DFT results

Sr2HfPtO6 (strontium hafnium platinum oxide) [C2/m, monoclinic], at 20 GPa
functional: HSE
cell parameter a: 9.514 angstrom
unit-cell edge length b: 5.454 angstrom
c: 5.576 angstrom
mass per unit volume: 9.112 g/cm³
mean NN distance: 2.048 angstrom
minimum first-shell distance around Sr: 2.428 angstrom

Li2Au2SeS [C2/m, monoclinic], +0.5% biaxial strain in the (010) plane
functional: HSE
remark: doubtful: two programs disagree under PBEsol
cell parameter a: 10.67 angstrom
unit-cell edge length b: 4.604 angstrom
c: 11.76 angstrom

TiNb2AlC3 (titanium niobium aluminum carbide) [R3m, rhombohedral]
functional: GGA-PBEsol
cell parameter a: 3.118 angstrom
c: 29.13 angstrom
mass per unit volume: 6.027 g/cm³
mean NN distance: 2.113 angstrom

zinc-blende magnesium sulfide
functional: HSE
cell parameter a: 5.663 angstrom
mass per unit volume: 2.062 g/cm³
mean NN distance: 2.452 angstrom
shortest interatomic distance involving Mg: 2.452 angstrom
observed: a = 5.62 Å (zincblende); MgS (cubic, Fm-3m): density = 2.68 g/cm³ (298 K)

C4Br4S3 [P-1, triclinic]
functional: HSE06+D3
cell parameter a: 8.140 angstrom
unit-cell edge length b: 8.332 angstrom
c: 9.144 angstrom
mass per unit volume: 2.793 g/cm³
mean NN distance: 1.706 angstrom
minimum first-shell distance around S: 1.707 angstrom

manganese sulfide [I-4m2, tetragonal]
functional: r²SCAN
cell parameter a: 3.948 angstrom
c: 5.470 angstrom
mass per unit volume: 3.388 g/cm³
mean NN distance: 2.402 angstrom
observed: MnS (α, cubic, Fm-3m): density = 4 g/cm³ (298 K)

WNb2Ge2Si4 [C2/m, monoclinic], +1% uniaxial strain along [001]
functional: r²SCAN
cell parameter a: 12.86 angstrom
unit-cell edge length b: 3.283 angstrom
c: 8.229 angstrom
mass per unit volume: 7.798 g/cm³
mean NN distance: 2.657 angstrom
minimum first-shell distance around W: 2.657 angstrom

HfMoWN3 [Imm2], at 5 GPa
functional: r²SCAN
cell parameter a: 2.874 angstrom
unit-cell edge length b: 3.888 angstrom
c: 11.78 angstrom
mass per unit volume: 12.62 g/cm³
mean NN distance: 1.994 angstrom
minimum first-shell distance around N: 1.944 angstrom

Ga8P4As3Sb [P3m1, trigonal]
functional: r²SCAN
cell parameter a: 3.956 angstrom
c: 26.15 angstrom
mass per unit volume: 4.817 g/cm³
mean NN distance: 2.403 angstrom

Hf3PtS4Te4 [P2/m]
functional: r2SCAN+rVV10
cell parameter a: 6.670 angstrom
unit-cell edge length b: 3.753 angstrom
c: 12.78 angstrom
mass per unit volume: 7.112 g/cm³
mean NN distance: 2.624 angstrom
β (conventional cell): 92.31 °

Ir3CuAl4 intermetallic [P2/m, monoclinic]
functional: r²SCAN
cell parameter a: 4.289 angstrom
unit-cell edge length b: 2.919 angstrom
c: 8.807 angstrom
mass per unit volume: 11.42 g/cm³
mean NN distance: 2.572 angstrom
β (conventional cell): 99.42 °

MnF3 [C2/c], spins parallel
functional: GGA-PBEsol
cell parameter a: 9.340 angstrom
unit-cell edge length b: 5.392 angstrom
c: 5.402 angstrom
mass per unit volume: 3.347 g/cm³
mean NN distance: 1.910 angstrom
observed: MnF3 (monoclinic, VF3 type, C2/c): density = 3.701 g/cm³ (powder, 291 K, X-ray diffraction)

Ca4Co3Ir3Pb2 [R-3m], +3% biaxial strain in the (0001) plane
functional: r²SCAN
cell parameter a: 5.656 angstrom
c: 26.61 angstrom
mass per unit volume: 8.974 g/cm³
mean NN distance: 2.849 angstrom
minimum first-shell distance around Ca: 3.009 angstrom
distance from calcium to the furthest atom in its first coordination sphere: 3.624 angstrom

Al3NiPt intermetallic [P3m1, trigonal]
functional: r²SCAN
cell parameter a: 4.114 angstrom
c: 5.045 angstrom
mass per unit volume: 7.518 g/cm³
mean NN distance: 2.472 angstrom

Si3GeSn2 [P3m1, trigonal], -1% biaxial strain in the (0001) plane
functional: r²SCAN
cell parameter a: 4.060 angstrom
c: 20.70 angstrom
mass per unit volume: 4.432 g/cm³
mean NN distance: 2.458 angstrom
minimum first-shell distance around Sn: 2.533 angstrom
distance from tin to the furthest atom in its first coordination sphere: 2.825 angstrom

Ag2SiO3 [P212121], -0.75% biaxial strain in the (001) plane
functional: r²SCAN
cell parameter a: 4.516 angstrom
unit-cell edge length b: 6.931 angstrom
c: 10.28 angstrom
mass per unit volume: 6.027 g/cm³
mean NN distance: 1.820 angstrom
minimum first-shell distance around Ag: 2.146 angstrom
observed: Ag2SiO3 (P212121): a = 4.527, b = 7.108, c = 9.959 Å (diffraction, on the paper's own axes); unstrained Ag2SiO3 (orthorhombic, P212121): density = 6070 kg/m³

Cs4Li3AgTi2Te8 [C2, monoclinic], -2% biaxial strain in the (001) plane
functional: r²SCAN
cell parameter a: 12.97 angstrom
unit-cell edge length b: 13.13 angstrom
c: 8.326 angstrom
mass per unit volume: 4.519 g/cm³
mean NN distance: 2.932 angstrom
minimum first-shell distance around Te: 2.617 angstrom

LaAgSbF [P4/nmm, tetragonal], -1% uniaxial strain along [001]
functional: r²SCAN
cell parameter a: 4.310 angstrom
c: 9.182 angstrom
mass per unit volume: 7.544 g/cm³
mean NN distance: 2.738 angstrom
minimum first-shell distance around Ag: 2.853 angstrom
distance from silver to the furthest atom in its first coordination sphere: 3.048 angstrom

Ti5Co6Cu intermetallic [Immm, orthorhombic], +1.5% uniaxial strain along [001]
functional: r²SCAN
cell parameter a: 4.053 angstrom
unit-cell edge length b: 6.030 angstrom
c: 12.22 angstrom
mass per unit volume: 7.298 g/cm³
mean NN distance: 2.480 angstrom
minimum first-shell distance around Ti: 2.446 angstrom

MgZnGa2Al2O8 [Imm2, orthorhombic]
functional: HSE
cell parameter a: 5.768 angstrom
unit-cell edge length b: 5.847 angstrom
c: 8.235 angstrom
mass per unit volume: 4.916 g/cm³
mean NN distance: 1.934 angstrom
minimum first-shell distance around Mg: 1.950 angstrom

copper [I4/mmm, tetragonal]
functional: GGA-PBEsol
cell parameter a: 2.890 angstrom
c: 2.741 angstrom
mass per unit volume: 9.218 g/cm³
mean NN distance: 2.461 angstrom
observed: Cu (fcc, Fm-3m): density = 8.9 g/cm³ (298 K)

Hf5Zr3Pt2Cu2 [Cm], at 6 GPa
functional: r²SCAN
cell parameter a: 9.016 angstrom
unit-cell edge length b: 9.024 angstrom
c: 5.894 angstrom
mass per unit volume: 12.62 g/cm³
mean NN distance: 2.805 angstrom
minimum first-shell distance around Cu: 2.791 angstrom

GaAl3SbAs3 [P3m1, trigonal]
functional: r²SCAN
cell parameter a: 4.089 angstrom
c: 13.51 angstrom
mass per unit volume: 4.220 g/cm³
mean NN distance: 2.487 angstrom

tetracobalt nitride [Pm-3m, cubic]
functional: GGA-PBEsol
cell parameter a: 3.683 angstrom
mass per unit volume: 8.304 g/cm³
mean NN distance: 1.994 angstrom
minimum first-shell distance around Co: 1.841 angstrom
distance from cobalt to the furthest atom in its first coordination sphere: 2.604 angstrom
observed: a = 3.738 Å

Fe4PtNi [P6/mmm], -2% biaxial strain in the (0001) plane
functional: GGA-PBEsol
cell parameter a: 3.930 angstrom
c: 4.968 angstrom
mass per unit volume: 11.93 g/cm³
mean NN distance: 2.341 angstrom
minimum first-shell distance around Pt: 2.484 angstrom
distance from platinum to the furthest atom in its first coordination sphere: 2.613 angstrom

Ce2GeCl2 [P-3m1, trigonal], at 2 GPa
functional: rev-vdW-DF2
cell parameter a: 4.196 angstrom
c: 8.600 angstrom
mass per unit volume: 5.367 g/cm³
mean NN distance: 2.866 angstrom
minimum first-shell distance around Ge: 2.941 angstrom
distance from germanium to the furthest atom in its first coordination sphere: 2.941 angstrom

CCl3F3Si [C2/m], +2.4% uniaxial strain along [100]
functional: HSE06+D3
cell parameter a: 12.15 angstrom
unit-cell edge length b: 9.319 angstrom
c: 6.317 angstrom
mass per unit volume: 1.893 g/cm³
mean NN distance: 1.669 angstrom
minimum first-shell distance around Cl: 2.008 angstrom
observed: CCl3F3Si (C2/m): a = 11.644, b = 9.383, c = 6.227 Å (single crystal, single-crystal X-ray diffraction, on the paper's own axes)

Pt5Al6 [Immm]
functional: r²SCAN
cell parameter a: 4.208 angstrom
unit-cell edge length b: 6.260 angstrom
c: 12.61 angstrom
mass per unit volume: 11.37 g/cm³
mean NN distance: 2.573 angstrom

Sr3AsClBr2 [P4/mmm, tetragonal], +0.5% biaxial strain in the (001) plane
functional: HSE
cell parameter a: 6.206 angstrom
c: 6.275 angstrom
mass per unit volume: 3.663 g/cm³
mean NN distance: 3.103 angstrom
minimum first-shell distance around Cl: 3.103 angstrom
distance from chlorine to the furthest atom in its first coordination sphere: 3.103 angstrom

monoclinic gadolinium niobate, +1% uniaxial strain along [010]
functional: GGA-PBEsol
cell parameter a: 7.040 angstrom
unit-cell edge length b: 11.14 angstrom
c: 5.072 angstrom
mass per unit volume: 6.956 g/cm³
mean NN distance: 1.956 angstrom
minimum first-shell distance around Gd: 2.322 angstrom
observed: GdNbO4 (C2/c): b = 11.09 Å (diffraction, on the paper's own axes)

KTiCl3 (potassium titanium chloride) [P63/mmc, hexagonal]
functional: r²SCAN
cell parameter a: 7.165 angstrom
c: 5.484 angstrom
mass per unit volume: 2.633 g/cm³
mean NN distance: 2.689 angstrom

Cs3O4F [I4/mmm], at 2 GPa
functional: r²SCAN
cell parameter a: 4.223 angstrom
c: 20.13 angstrom
mass per unit volume: 4.456 g/cm³
mean NN distance: 2.092 angstrom
minimum first-shell distance around O: 1.337 angstrom
distance from oxygen to the furthest atom in its first coordination sphere: 1.337 angstrom